Calculated properties

## BiMnO3 (bismuth manganite) [C2/c]
PBE results
remark: without LO-TO splitting
maximum zone-center phonon frequency (no LO-TO splitting): 506 1/cm
lab value: highest zone-centre phonon 635 cm⁻¹ (monoclinic distorted perovskite, single crystal, 300 K, Raman)